[PBE+D3(BJ)] Ti2N2ClBr (space group Pmm2): a = 3.298 Å, unit cell dimension b = 3.925 Å, lattice parameter c = 8.026 Å
[LDA] chalcopyrite AgAlSe2: effective mass of electrons = 0.12 m_0
[PBEsol] Al5P4As (space group I-4m2, tetragonal), substitutional Ge on the P site (site 1 of 2), 1 of 12 replaced: a = 3.903 Å, lattice parameter c = 27.87 Å, average of the 4 shortest interatomic distances from the doping site = 2.449 Å, relative variation of the volume per atom = 1.116 %
[LDA] Pt2STe (space group R3m, rhombohedral), sheet, 3 ML: density of states N(E) averaged over approximately EF ± 0.2 eV = 0.518 states/eV per atom
[LDA] MgCdSn2O6 (space group R3, rhombohedral), substitutional N on the O site (4-fold site), 16.7% N doping: total spin moment ms of the cell = 1 Bohr magnetons, largest on-site spin moment = 0.650 Bohr magnetons
[PBE] Hf3TeSe2S3, sheet: ionisation energy = 5.5 eV
[PBEsol] FeCoSi4 (space group C2/m), (001) surface, 6.4 Å film (remark: doubtful): mean nearest-neighbor separation = 2.288 Å, extent of the slab's atomic coordinates along the surface normal = 5.219 Å, min. internuclear distance = 2.254 Å
[PBE+rVV10L] Pd4S (space group P-421c, tetragonal), (100) slab, film 7.7 angstroms in thickness (remark: doubtful: it includes the strain energy of another functional's geometry): specific surface energy = 1.5 J m⁻²
[EAM (force field)] bcc Fe (space group Im-3m, cubic): volume per atom = 12 Å^3/atom [measured: volume 11.78 Å³/atom (diffraction)]
[rev-vdW-DF2] Mn2P2As3Cl3 (space group P31m, trigonal), sheet, 1 layer thick: E_form = -0.2 eV per atom
[r2SCAN] zinc-blende BeS (space group F-43m), As substituting for S, 6.25% As: a = 4.887 Å, average of the 4 shortest interatomic distances from the doping site = 2.201 Å, relative variation of the volume per atom = 1.143 %
[PBE] B1 CaTe: computed largest Eg near the Fermi energy = 1.559 eV, computed electronic gap between occupied and empty levels = 1.559 eV [measured: optical gap 4.1 eV]